Simulation summary

When magnesium germanium nitride in P3m1, trigonal (+1.5% [0001] uniaxial strain) is calculated with PBEsol, the theoretical electronic band gap is 0.17 eV. As measured, MgGeN2 (Pna21) has a band gap of 4.28 eV (film, optical transmittance).
We ran HSE06@PBE on Al5 In1 Sb6 in P3m1, trigonal and found that its theoretical electronic band gap is 1.19 eV.